Simulation summary

| formula | space group | method | calculated bandgap [eV] | experimental value |
|---|---|---|---|---|
| CsLiMoO4 | I-4 | G0W0 with spin-orbit coupling | 7.39 | CsLiMoO4 (F-43m): optical gap = 4.2 eV (single crystal, optical absorption edge) |
| LiMg$_2$Si | Fm$\bar{3}$m, No. 225 | DFT-PBE | 0.00 | - |
| LiCa | Pm-3m | DFT-r2SCAN | 0.00 | - |
| BaLaAl4H | P3m1 | DFT-r2SCAN | 0.00 | - |
| CsTaNbS$_4$ | Pm, No. 6 | DFT-r2SCAN | 0.00 | - |
| TaOI2 | C2/m | DD-r2SCANH with spin-orbit coupling | 1.97 | - |
| CaPd$_9$As | P4mm, No. 99 | DFT-r2SCAN | 0.00 | - |
| MoFeP | Pnma, No. 62 | DFT-r2SCAN | 0.00 | - |
| LaCuI$_4$ | I4$_1$/a, No. 88 | DFT-HSE06 | 2.92 | - |
| Li2Pt | P6/mmm | DFT-r2SCAN | 0.00 | - |
| lithium metatitanate | C2/m, No. 12 | DFT-HSE06 | 4.70 | - |
| LaEuSb | I4/mmm | r2SCAN+rVV10 | 0.00 | - |